Computed values

* ZnSiN2 in P3m1, Sb substituting for Si, under +1.2% of biaxial strain in the (0001) plane (on the ordered crystal's own axes), 1 in 9: LDA (remark: doubtful: it includes the strain energy of another functional's geometry) substitution energy 4.04 eV
* TiGeSi$_2$N$_4$O$_2$ in P1: PBE lattice constant a 5.122 Å, lattice constant b 5.460 Å, lattice constant c 5.464 Å
* Mg3ZnO4 in R-3m, (11-20) surface, 7.5 Å film: PBEsol surface energy 2.13 J/m²
* TiAl$_2$ in I4$_1$/amd, neutral C in an interstitial position, supercell size: 24 atoms, chemical potential limit: Al-rich: PBE formation energy 0.19 eV
* CdTeMoO$_6$ in P$\bar{4}$2$_1$m: HSE06@PBE theoretical smallest direct gap 4.736 eV [measured: band gap = 3.59 eV (tetragonal)]
* body-centered cubic elemental lithium(110) surface, thickness t = 9.7 Å: BLYP surface energy 0.34 J/m²
* PtNi$_5$(110) surface in Pmmm, thickness t = 8.4 Å: PET-OMat-S (machine-learned potential) surface energy 1.84 J/m²
* KNa$_2$Cl$_3$ in Immm: WC transverse speed of sound in a polycrystal 2.381 km/s, elastic Debye temperature 268.6 K
* BeCdSn$_2$P$_4$(100) surface in I$\bar{4}$, thickness t = 11.3 Å: r²SCAN surface energy 0.84 J/m²
* ScGaAl$_2$P$_4$(110) surface in P4/mmm, thickness t = 12.9 Å: LDA density of states within about 0.2 eV of the Fermi level 0.356 states/eV per atom
* TiNbC2 in R-3m, (11-20) surface, 9.3 Å film: PBE (remark: doubtful: it includes the strain energy of another functional's geometry) surface energy 3.43 J/m²
* Ag$_2$Nb$_2$N$_3$F$_3$ in C2: PBEsol formation energy -1.22 eV per atom
* Pb2CGe in R3m: PET-MAD-S 1.6 (machine-learned potential) elastic constant C44 21.89 GPa
* LiZn$_3$(0001) surface in P6$_3$/mmc, thickness t = 4.4 Å: PBEsol density of states within about 0.2 eV of the Fermi level 0.421 states/eV per atom
* nickel monoaluminide in R$\bar{3}$m: PBEsol volume 11.7 Å³ per atom [measured: NiAl (Pm-3m): volume = 11.96 Å³/atom (diffraction)]
* Nb$_5$Te$_4$ in I4/m, neutral Te vacancy, supercell size: 27 atoms, chemical potential limit: Te-rich: PBE (remark: doubtful: it includes the strain energy of another functional's geometry) formation energy 2.50 eV
* Si$_4$Sn$_3$Ge in Pm$\bar{3}$m: PET-OMAD-S (machine-learned potential) elastic Debye temperature 281.8 K
* Ga$_2$TeSe in Cm, 2D form, 1 layer thick: PBE+D3(BJ) (remark: doubtful) ionization potential 5.35 eV
* niobium iron antimonide in F$\bar{4}$3m: MACE-MPA-0+D3(BJ) (machine-learned potential) formation energy -0.41 eV per atom
* MgCoO$_2$(100) surface in Pmn2$_1$, thickness t = 4.9 Å: r²SCAN (remark: not the ground state) net magnetic moment 0.75 μB per atom
* VNbCN in P3m1, neutral H in an interstitial position, biaxially strained by -1.5% in the (0001) plane, supercell of 36 atoms, pure-element chemical potentials: rVV10 (remark: doubtful: it includes the strain energy of another functional's geometry) formation energy 1.48 eV
* Mo4Se7Te in Pm, neutral Se vacancy (site 5 of 7), 24-atom cell, from the pure elements: PET-OMAD-S (machine-learned potential) (remark: doubtful: it includes the strain energy of another functional's geometry) formation energy 3.03 eV
* AuInO$_2$ in R$\bar{3}$m, N dopant on an O site, 7.14% N substitution: optB86b-vdW density of states within about 0.4 eV of the Fermi level 0.276 states/eV per atom
* ilmenite-type magnesium metagermanate(11$\bar{2}$0) surface, thickness t = 4.9 Å: PBE (remark: doubtful: it includes the strain energy of another functional's geometry) surface energy 1.12 J/m²